Calculated properties

revPBE run on MnP-type platinum silicide finished: volume = 16 Å³/atom; vs measured: volume 14.95 Å³/atom (diffraction)
rev-vdW-DF2 run on WHfS2Te2 (P-6m2), -2% biaxial strain in the (0001) plane finished: theoretical band gap = 0.0 eV
PET-OMat-S (machine-learned potential) run on ZrTiWN3 (P3m1) finished: bulk modulus = 288 GPa
PBE run on beta-divanadium hydride (C2/m), -1.5% biaxial strain parallel to (001) finished: density of states within about 0.2 eV of the Fermi level = 0.742 states/eV per atom, mean Fermi velocity = 3.360 10⁵ m/s, energy relative to the unstrained cell = 3.939 meV/atom, mean in-plane stress, positive in tension = -4.154 GPa
PBE run on PdNi (P-3m1) finished: net moment = 0.5 μB/atom
r2SCAN run on Ba2ZrTiO6 (Pmm2), +1.5% uniaxial strain along [001] finished: lattice constant a = 4.106 Å, lattice constant b = 8.112 Å, lattice constant c = 4.238 Å, density = 5.996 g/cm³, mean distance to the nearest neighbour = 2.145 Å, shortest distance from Ba to its first shell of neighbours = 2.829 Å
PBEsol run on TaSiC2 (Pmm2) finished: density of states within about 0.2 eV of the Fermi level = 0.357 states/eV per atom
HSE06@PBE run on SnGeSi2O8 (Imm2), under 10 GPa finished: theoretical band gap = 5.0 eV